DFT results

compound  symmetry  system  functional  remark  result  expt.
Ti4RuFe3  I4/mmm  external pressure of 6 GPa  GGA-PBEsol  -  volume 12.5 Å³/atom  -
Co2AuCuN  P4/mmm  -  PET-OMat-S (machine-learned potential)  not the ground state  volume 11.5 Å³/atom  -
Na3PO4  Pnma  -  GGA-PBEsol  -  mean electron mass 0.51 m_e  -
Ba2TiO4  I4/mmm  -  GGA-PBEsol  doubtful  mean electron mass 0.64 m_e  -
CdGePAs  P1  -  PET-OMAD-S (machine-learned potential)  -  volume 23.5 Å³/atom  -
Si5S6  C2/m  uniaxial [100] strain of +1.6%  r²SCAN  -  density of states within about 0.4 eV of the Fermi level 0.280 states/eV per atom; energy relative to the unstrained cell 0.347 meV/atom  -
NbVS2Se2  P-3m1  ↑↓↑↓ spin stacking of (0001) planes  r²SCAN+rVV10  -  volume 20.0 Å³/atom  -
LaCe2SnO  P4/mmm  -  PBEsol+SOC  -  density of states within about 0.2 eV of the Fermi level 2.267 states/eV per atom; largest spin moment on one atom 0.577 μB; largest orbital moment on one atom, in size 0.296 μB  -
RuCu3Ni5  I-4m2  -  PET-OMat-S (machine-learned potential)  -  lowest optical phonon at the zone centre (negative if imaginary) 68.22 cm⁻¹  -
In2GeS5  P1  -  r²SCAN  -  mean electron mass 0.31 m_e  -
BaIn4O7  Pmmn  -  HSE  -  onset of strong absorption (10 per μm) 3.572 eV; reflectance at 589 nm 10.36 %; refractive index at 589 nm 1.949; extinction coefficient at 589 nm 0.000; refractive index at 193 nm 2.021; extinction coefficient at 193 nm 0.539  -
CmS2  Fm-3m  -  GGA-PBEsol  -  density 7.834 g/cm³; mean distance to the nearest neighbour 2.777 Å; lattice constant a 6.414 Å; mean distance from the S site to its 4 nearest neighbours 2.777 Å  -
Sc5Ag4Al  P4/mmm  -  OFR2  -  energy of formation -0.32 eV/atom  -
Lu3CP  Cmcm  -  DFT-LDA  -  density of states within about 0.2 eV of the Fermi level 0.766 states/eV per atom  -
CoNiAgCu  Pmm2  -  DFT-LDA  -  net moment 0.46 μB/atom  -
Ti5Ru6Al  Immm  -  MACE-MPA-0 (machine-learned potential)  without LO-TO splitting  top optical phonon 327 cm-1  -
CuIn2AsSe2  I-4m2  -  HSE  -  volume 25.9 Å³/atom  -
BaPt3Si  P4/nmm  -  DFT-LDA  doubtful: it includes the strain energy of another functional's geometry  energy of formation -0.75 eV/atom  -
Sr2CaIrO6  P21/c  -  HSE  not the ground state; doubtful: differences from other cells or methods may come from unequal k-meshes, smearings or other settings  largest spin moment on one atom 1.712 μB  ordered moment = 1.33 μB (powder, for Ir, neutron diffraction)
B1 InP  -  -  GGA-PBEsol  -  density of states within about 0.2 eV of the Fermi level 0.531 states/eV per atom; mean Fermi velocity 7.463 10⁵ m/s  -
MgLaAgGa2  I-4m2  -  PET-MAD-S 1.6 (machine-learned potential)  -  elastic constant C44 40.32 GPa; Poisson's ratio (Hill average) 0.319; longitudinal speed of sound in a polycrystal 4.060 km/s; transverse speed of sound in a polycrystal 2.095 km/s; elastic Debye temperature 251.1 K  -
Hf2Co2SiGe3  Amm2  -  GGA-PBEsol  -  volume 15.1 Å³/atom  -
CuSn2O3  P4mm  +1.5% uniaxial strain along [110], other dimensions held  r²SCAN+D3(BJ)  -  density of states within about 0.4 eV of the Fermi level 0.255 states/eV per atom; energy relative to the unstrained cell 1.963 meV/atom; uniaxial stress, positive in tension 2.979 GPa  -
Sc3In2N5  Immm  +3% (100) biaxial strain, out-of-plane dimension fixed  HSEsol  -  theoretical smallest direct gap 1.859 eV  -
TaSbO5  Pmc21  -  PET-OMat-S (machine-learned potential)  doubtful  bulk modulus 181 GPa  -
ReSTe  F-43m  +1% biaxial strain in the (111) plane  GGA-PBEsol  -  volume 21.3 Å³/atom  unstrained ReSTe (F-43m): volume = 21.19 Å³/atom (diffraction)
TaAlGe  Cmcm  -  GGA-PBEsol  -  volume 16.0 Å³/atom  -
Ti3Ir2Cu  P-3m1  -  r²SCAN  -  density of states within about 0.2 eV of the Fermi level 0.716 states/eV per atom  -
Al2B3N4As  Imm2  -  r²SCAN+D3(BJ)  -  density of states within about 0.2 eV of the Fermi level 0.091 states/eV per atom  -
VPd6In  P4/mmm  external pressure of 5 GPa  r²SCAN  -  lattice constant a 3.892 Å; lattice constant c 7.826 Å; density 11.26 g/cm³; mean distance to the nearest neighbour 2.711 Å; shortest distance from In to its first shell of neighbours 2.752 Å; longest distance from In to its first shell of neighbours 2.824 Å  -
Hf3PtS2Se6  P2/m  uniaxial [010] strain of -1%  HSE06+D3  -  volume 23.8 Å³/atom  -
Si2H4O2SSe  Pc  -  r²SCAN+rVV10  -  mean distance from the Si site to its 2 nearest neighbours 1.473 Å  -